First-principles data

| formula | symmetry | case | functional | result | experiment |
|---|---|---|---|---|---|
| CuGaSSe (11-20) | P3m1 | 7.7 Å thick film | PET-MAD-S 1.6 (machine-learned potential) | γ_surf 0.2 J m-2 | - |
| vacancy-ordered double perovskite rubidium hexachlorostannate | Fm-3m | - | PET-MAD-S 1.6+D3(BJ) (machine-learned potential) | volume 28 Å^3/atom | volume = 28.94 Å³/atom (diffraction) |